Simulation summary

| Compound | Space group | Case | Method | Remark | Result | measured |
|---|---|---|---|---|---|---|
| Ti2ZnSn | Pmmm | - | DFT-PBEsol | - | density of states within about 0.4 eV of the Fermi level 0.779 states/eV per atom | - |
| PbSiGe2 | P-4m2 | neutral Pb interstitial, 32-atom cell | DFT-PBEsol | doubtful: the cells may differ in a second way, such as a distortion that only some of them made, so their differences needn't come from the stated change | density of states within about 0.4 eV of the Fermi level 0.396 states/eV per atom | - |
| IrAgSi2 | Pmn21 | - | DFT-r2SCAN | - | density of states within about 0.4 eV of the Fermi level 0.330 states/eV per atom | - |
| cubic Ni$_8$MgMn$_3$Sn$_4$ | Pm-3m | - | DFT-PBEsol | - | density of states within about 0.4 eV of the Fermi level 0.615 states/eV per atom; spin polarisation near the Fermi level -18.22 %; largest spin moment on one atom 3.513 μB | - |
| tetragonal BaMg$_4$Si$_3$ | P4/mmm | Ge$_{\mathrm{Si}}$ (9-fold site), dopant: Ge, 16.7% | DFT-r2SCAN | - | density of states within about 0.4 eV of the Fermi level 0.126 states/eV per atom | - |
| PbSiGeC | I212121 | - | vdW-DF-cx | - | density of states within about 0.4 eV of the Fermi level 0.103 states/eV per atom | - |
| tetragonal ReMoO$_6$ | P4mm | neutral H$_{\mathrm{i}}$, periodic cell with 32 atoms | DFT-r2SCAN | - | density of states within about 0.4 eV of the Fermi level 0.192 states/eV per atom | - |
| Ru3IrO8 | Pmmm | N substituting for O (site 2 of 4), 12.5% N | DFT (LDA) | - | density of states within about 0.4 eV of the Fermi level 0.616 states/eV per atom | - |
| rhombohedral ordered In$_{0.5}$Ga$_{0.5}$Sb | R3m | Te$_{\mathrm{Sb}}$ (next to 4 In), dopant: Te, 25% | DFT-r2SCAN | doubtful | density of states within about 0.4 eV of the Fermi level 0.327 states/eV per atom | - |
| orthorhombic Ta$_2$VC$_3$ | Immm | - | DFT-PBEsol | - | density of states within about 0.4 eV of the Fermi level 0.458 states/eV per atom | - |
| L12 NiPd$_3$ | - | - | DFT-PBE | - | density of states within about 0.4 eV of the Fermi level 1.554 states/eV per atom; spin polarisation near the Fermi level -48.47 %; largest spin moment on one atom 0.870 μB; energy of mixing from Ni and Pd in the Fm-3m structure 28.77 meV/atom | - |
| trigonal Hf$_2$SSe$_2$Te | P3m1 | neutral Te$_{\mathrm{S}}$, biaxially strained by +1.2% in the (0001) plane (ordered-cell indices), supercell of 24 atoms | DFT-PBE | - | density of states within about 0.4 eV of the Fermi level 0.160 states/eV per atom | - |
| monoclinic TiNbC$_2$ | P2/m | - | DFT-PBEsol | - | density of states within about 0.4 eV of the Fermi level 0.301 states/eV per atom | - |
| hexagonal TaWMo$_2$S$_8$ | P-6m2 | neutral Va$_{\mathrm{S}}$ (site 2 of 4), periodic cell with 36 atoms | DFT-r2SCAN | - | density of states within about 0.4 eV of the Fermi level 0.203 states/eV per atom | - |
| trigonal NiAl$_2$ | P-3m1 | Cd$_{\mathrm{Al}}$, dopant: Cd, 5.56% | WC | - | density of states within about 0.4 eV of the Fermi level 0.437 states/eV per atom | - |
| triclinic NbReSi$_4$ | P-1 | - | LAK | - | density of states within about 0.4 eV of the Fermi level 0.162 states/eV per atom | - |
| NaCl-type SnAs | - | neutral As$_{\mathrm{Sn}}$, periodic cell with 32 atoms | DFT-PBEsol | - | density of states within about 0.4 eV of the Fermi level 0.357 states/eV per atom | - |
| tetragonal Co$_2$FeAl | P4/mmm | - | RPBE | - | density of states within about 0.4 eV of the Fermi level 0.393 states/eV per atom; spin polarisation near the Fermi level 1.07 %; largest spin moment on one atom 2.860 μB | CoFe0.5Al0.5 (Pm-3m): ordered moment 2.68 μB (film, 10 nm, for Fe, 300 K, XMCD sum rules) |
| cubic ReO3 | Pm-3m | neutral O vacancy, 32-atom cell | DFT-PBE | doubtful | density of states within about 0.4 eV of the Fermi level 0.317 states/eV per atom | - |
| trigonal Pt$_4$NiSi$_5$ | P3m1 | Al$_{\mathrm{Si}}$ (site 2 of 5), dopant: Al, 6.67% | DFT-PBE | - | density of states within about 0.4 eV of the Fermi level 0.368 states/eV per atom | - |
| C15 ZrW$_2$ | - | neutral Zr$_{\mathrm{W}}$, periodic cell with 24 atoms | DFT-PBEsol | - | density of states within about 0.4 eV of the Fermi level 0.577 states/eV per atom | - |
| ZrCrN2 | P-6m2 | - | DFT-PBE | - | density of states within about 0.4 eV of the Fermi level 0.597 states/eV per atom; spin polarisation near the Fermi level 37.91 %; largest spin moment on one atom 1.542 μB | - |
| Zr2S3Te | P3m1 | Cl substituting for S (site 1 of 3), under +3% of biaxial strain in the (0001) plane (on the ordered crystal's own axes), 1 in 12 | optB86b-vdW | doubtful: the average over energy may be far from the value at the Fermi level itself, and can even change the other way | density of states within about 0.4 eV of the Fermi level 0.501 states/eV per atom | - |
| trigonal TiMo$_3$C$_2$Si$_2$ | P3m1 | - | DFT-PBEsol | - | density of states within about 0.4 eV of the Fermi level 0.542 states/eV per atom | - |